* hexagonal FeSb (#194), (11-20) face, 6.0 Å film: PET-OMat-S (machine-learned potential) surface formation energy 1.12 J/m2
* trigonal Mg5CdS6 (#157): B3LYP (remark: doubtful: it includes the strain energy of another functional's geometry) mixing enthalpy with respect to P63mc CdS and P63mc MgS 0.496 meV atom⁻¹
* rhombohedral HfZrCN (#160): DFT (LDA) density of states within about 0.4 eV of the Fermi energy 0.240 states/eV per atom
* Al3PSb2 (Imm2): PET-OMAD-S+D3(BJ) (machine-learned potential) mean atomic volume 25.1 A^3/atom
* zinc blende InBi, (110) face, 9.7 Å film: DFT-PBEsol electron affinity χ 4.02 eV
* orthorhombic NbMoW2Se8 (#25): optB88-vdW density of states within about 0.4 eV of the Fermi energy 0.333 states/eV per atom
* Co (Fm-3m), (111) surface, 8.0 Å film: revPBE (remark: doubtful: it includes the strain energy of another functional's geometry) surface formation energy 2.22 J/m2; vs observed: Co (Fm-3m): mean surface energy = 2.282 J/m² (high temperature, near melting point)
* orthorhombic BaSrHfTiO6 (#47): MACE-MPA-0 (machine-learned potential) mean atomic volume 13.6 A^3/atom
* MgZnSe2 (R-3m), In substituting for Zn, 1 in 7: DFT-PBE theoretical largest eigenvalue gap in the neighborhood of the Fermi level 0.202 eV, theoretical energy gap between occupied and unoccupied states 0.000 eV
* cubic KTaO3, V_{K}^{0} center, 40-atom cell, from the pure elements: MACE-MPA-0 (machine-learned potential) E_form 3.30 eV
* B19 MoIr (#51), (001) face, 9.6 Å film: DFT-r2SCAN surface formation energy 2.63 J/m2
* PbO (P4/nmm): rVV10 mean atomic volume 20.8 A^3/atom; vs observed: volume = 19.83 Å³/atom (295 K, diffraction)
* monoclinic Lu3YO6 (#6): DFT-PBEsol theoretical density 9.290 g/cm^3, average distance from each atom to its closest neighbor 2.210 angstrom, a 5.728 angstrom, lattice parameter b 3.576 angstrom, c lattice constant 6.195 angstrom, conventional unit cell angle β 90.01 deg
* trigonal ZrV2N3 (#164), (10-10) face, 5.2 Å film: DFT-PBEsol E_vac − EF 4.58 eV
* tetragonal Si3C2Ge (#119): PBEsol+D3(BJ) density of states within about 0.2 eV of the Fermi energy 0.196 states/eV per atom
* monoclinic Nb2O5 (#12): DFT-PBE static relative permittivity 36.1; vs observed: Nb2O5 (amorphous): static permittivity = 40